Experiment gives SiO2 (P3221) a band gap of 9.0 eV (quartz, approximate).
Task: estimate the HSE06 result for low quartz (silica).
Answer: theoretical VBM–CBM gap 7.6 eV

Q: What does GGA-PBEsol give for half-Heusler BiNiY ((001) in-plane biaxial strain of -1.5%)?
A: The energy difference ΔE with respect to the unstrained lattice is 6.811 meV/atom and the mean in-plane stress σ_∥ (positive = tensile) is -3.343 GPa.

Q: What does GGA-PBEsol give for Th₅Sb₃ in P6₃/mcm, #193?
A: The minimum optical phonon frequency ω_min at the Γ point (imaginary modes negative) is 36.47 cm⁻¹.

Q: What does HSE06@PBE give for Mg₄S₂SeTe in P3m1, #156 (-4.5% biaxial strain parallel to (0001), zero out-of-plane strain)?
A: The theoretical VBM–CBM gap is 2.0 eV.

Q: What does MACE-MPA-0 (machine-learned potential) give for Al₂Ga₃N₂As₃ in R3m, #160 (remark: without LO-TO splitting)?
A: The highest optical phonon frequency at Γ is 598 cm⁻¹.

Q: What does GGA-PBE give for Ni₂Ca₂Ge in Fdd2, #43?
A: The maximum local spin moment is 0.000 μ_B.

Q: What does PET-OMAD-S (machine-learned potential) give for Cu3NbP2Cl2 in Fmm2 (at 3 GPa)?
A: The volume per atom is 18 Å^3/atom.

Q: What does CHGNet 0.3.0 (machine-learned potential) give for MoAlGe in P3212 (-1.2% biaxial strain in the (0001) plane)?
A: The energy difference ΔE with respect to the unstrained lattice is 1.434 meV/atom and the mean in-plane stress σ_∥ (positive = tensile) is -1.177 GPa.

Q: What does HSEsol give for thortveitite (scandium disilicate)?
A: The theoretical direct band gap is 6.436 eV.

Task: estimate the PBE+D3(BJ) result for Al₄Se₃S in P3m1, #156.
Answer: unit-cell edge length a 3.685 Å, unit cell dimension c 16.10 Å, theoretical density 3.304 g cm⁻³, nearest-neighbor distance averaged over all atoms 2.419 Å, minimum first-shell coordination distance d_min of Se 2.441 Å and maximum first-shell Se–neighbour separation r_max 2.442 Å

Q: What does MS2 give for HfSnO4 in I41/a (at 8 GPa)?
A: The average electron effective mass is 0.39 m0.

Q: What does GGA-PBEsol give for rutile tin dioxide ([001], [100] shear strain component = +2.4%)?
A: The minimum optical phonon frequency ω_min at the Γ point (imaginary modes negative) is 102.2 cm⁻¹.

Task: estimate the GGA-PBE result for a two-dimensional crystal of GaIn₄AlTe₃Se₃ (+1.5% in-plane biaxial strain).
Answer: average electron effective mass 0.14 m0

In experiments on GeO2 (P42/mnm) at ambient pressure, the volume is 9.21 Å³/atom (diffraction).
Task: estimate the LDA result for GeO2 in Fm-3m (at 6 GPa).
Answer: volume per atom 9 Å^3/atom

Q: What does r2SCAN+rVV10 give for LuTaO4 in P21/c (remark: doubtful: it includes the strain energy of another functional's geometry)?
A: The heat of formation is -3.6 eV per atom.

Q: What does GGA-PBEsol give for Cu₂Au in Fd3̄m, #227 (lattice fixed to that of MgCu₂) (remark: without LO-TO splitting)?
A: The highest optical phonon frequency at Γ is 311 cm⁻¹.